Cd4SSeTe2 in Pm, at 2 GPa
functional: Stillinger-Weber (force field)
volume: 29 A^3/atom

SnWO5 in Pmn21, -3% biaxial strain in the (010) plane
functional: PBEsol
volume: 13 A^3/atom

SbFeO₃ in R3m, no. 160
functional: r2SCAN
volume: 13 A^3/atom

NaBiRu₂O₆ in P4mm, no. 99
functional: PBE
volume: 13 A^3/atom

Ag₄SrP₂ in R-3m, no. 166
functional: LDA
volume: 18 A^3/atom

ordered Mg₀.₆Zn₀.₄O in C2/m, no. 12
functional: SevenNet-l3i5 (machine-learned potential)
volume: 10 A^3/atom

1T-TiTe₂
functional: vdW-DF2
volume: 31 A^3/atom
lab value: volume = 26.76 Å³/atom (diffraction)

Mg₃CuO₄ in Pm-3m, no. 221, ε_biax = -1% in the (001) plane
functional: PBEsol
volume: 9 A^3/atom